Simulation summary

According to PBEsol+D3, CdHgSTe [P3m1] (+0.5% axial strain in the [0001] direction) has a cell volume per atom of 28.9 Å3/atom.
According to PET-OMat-S (machine-learned potential), S4Ta [P4/mcc] has a cell volume per atom of 18.6 Å3/atom.
At the PBE+D3(BJ) level, OSSn [P4/nmm] shows a cell volume per atom of 15.7 Å3/atom.
According to DFT-PBEsol, CoFe3Li4O8 [R-3m] (-0.5% axial strain in the [0001] direction) has a cell volume per atom of 8.6 Å3/atom.
At the PET-OMAD-S (machine-learned potential) level, CHfNW [P3m1] (+0.5% axial strain in the [0001] direction) shows a cell volume per atom of 11.1 Å3/atom.
According to MACE-MPA-0 (machine-learned potential), PtTi [P4/mmm] has a cell volume per atom of 15.9 Å3/atom. When PtTi (Pm-3m) is measured, the volume is 16.26 Å³/atom (diffraction).
At the DFT-PBE level, SnC [R3m] shows a cell volume per atom of 16.4 Å3/atom.
According to DFT-PBEsol, wurtzite GaN [P63mc] (+3% biaxial strain in the (0001) plane) has a cell volume per atom of 11.9 Å3/atom. As measured, unstrained GaN (P63mc) has a volume of 11.52 Å³/atom (diffraction).
At the DFT-PBEsol level, ordered Mg0.5Zn0.5O [R-3m] (+3% axial strain in the [11-20] direction) shows a cell volume per atom of 9.7 Å3/atom.
At the DFT-PBE level, HfN3NbZr [P-3m1] (-2% axial strain in the [11-20] direction) shows a cell volume per atom of 11.4 Å3/atom.
According to DFT-PBE, NaLiTa2S6 [R3] has a cell volume per atom of 20.6 Å3/atom.
According to rev-vdW-DF2, B2NP [P-6m2] has a cell volume per atom of 12.3 Å3/atom.
According to DFT-r2SCAN, Heusler AlNi2Ti has a cell volume per atom of 12.5 Å3/atom.
According to MACE-MPA-0 (machine-learned potential), Cs3NbO8 [I-42m] has a cell volume per atom of 20.0 Å3/atom.
According to MACE-MPA-0 (machine-learned potential), AgAlCd2Te4 [Amm2] has a cell volume per atom of 34.4 Å3/atom.
At the r²SCAN+D3(BJ) level, CdZnSe2 [R3m] shows a cell volume per atom of 25.2 Å3/atom.